Computed values

PET-OMAD-S (machine-learned potential) run on CdMg4S3Te2 [Imm2] finished: volume per atom = 26.7 Å^3/atom
LAK run on Ca2SnO4 [Pbam], biaxially strained by +1.5% in the (010) plane finished: volume per atom = 13.5 Å^3/atom; vs lab value: unstrained Ca2SnO4 (Pbam): volume = 13.02 Å³/atom (diffraction)
DFT-PBEsol run on In6N3PAs2 [P3m1], P3m1 order with 17% unlike pairs finished: volume per atom = 20.8 Å^3/atom
DFT-HSE06 run on Rb2KAs [P63/mmc], +1% biaxial strain in the (0001) plane finished: volume per atom = 41.8 Å^3/atom
DFT-r2SCAN run on NbAs2 [C2/m] finished: volume per atom = 18.2 Å^3/atom; vs lab value: volume = 18.01 Å³/atom (295 K, diffraction)
CHGNet 0.3.0 (machine-learned potential) run on IrCr2SbO8 [Cmmm] finished: volume per atom = 11.0 Å^3/atom
HSE06+D3 run on β-InSe finished: volume per atom = 30.2 Å^3/atom
DFT (LDA) run on InGeP [R3m] finished: volume per atom = 21.6 Å^3/atom
DFT-PBEsol run on ZnP2 [Pna21] finished: volume per atom = 19.4 Å^3/atom; vs lab value: ZnP2 (P41212): volume = 19.99 Å³/atom (diffraction)
DFT-r2SCAN run on WCu5 [Amm2], biaxially strained by -4.5% in the (100) plane finished: volume per atom = 11.7 Å^3/atom
DFT-PBEsol run on ScPdGa [P6_3/mmc] finished: volume per atom = 16.7 Å^3/atom
DFT-PBEsol run on Ga2STe2 [Imm2], -0.75% biaxial strain in the (100) plane finished: volume per atom = 27.6 Å^3/atom
r2SCAN+D3(BJ) run on Sn3S3Se2Te [P3m1], biaxially strained by -0.8% in the (0001) plane finished: volume per atom = 25.3 Å^3/atom
r2SCAN+rVV10 run on LiBiS [P21/m] finished: volume per atom = 24.2 Å^3/atom
DFT-r2SCAN run on quaternary Heusler CrFeCoGe [F-43m] finished: volume per atom = 11.4 Å^3/atom
DFT-HSE06 run on NaGeBiTe3 [P3m1], +2% uniaxial deformation along [0001] finished: volume per atom = 31.2 Å^3/atom
DFT-HSE06 run on NbPdSi [Pnma], +2% uniaxial deformation along [100] finished: volume per atom = 15.0 Å^3/atom
PET-OMat-S (machine-learned potential) run on WMn2Zn [P4/mmm] finished: volume per atom = 13.2 Å^3/atom
DFT-r2SCAN run on CrRh2Pb [I4/mmm], +1% biaxial strain in the (001) plane finished: volume per atom = 16.1 Å^3/atom
TPSS run on zinc-blende InSb [F-43m], biaxially strained by -1.6% in the (110) plane finished: volume per atom = 35.2 Å^3/atom; vs lab value: unstrained InSb (F-43m): volume = 34.12 Å³/atom (diffraction)
SevenNet-l3i5+D3(BJ) (machine-learned potential) run on Ga2Al5P7 [R3m], +1% uniaxial deformation along [11-20] finished: volume per atom = 20.2 Å^3/atom
HSE12s run on Pb2Ti2O5 [P4/mmm] finished: volume per atom = 13.8 Å^3/atom
DFT-HSE06 run on Ni7Sn [P-6m2] (remark: doubtful: the cells may be in different spin or electronic states, so their differences needn't come from the stated change) finished: volume per atom = 12.4 Å^3/atom
r2SCAN-L run on Sc4C3 [I-43d] finished: volume per atom = 13.3 Å^3/atom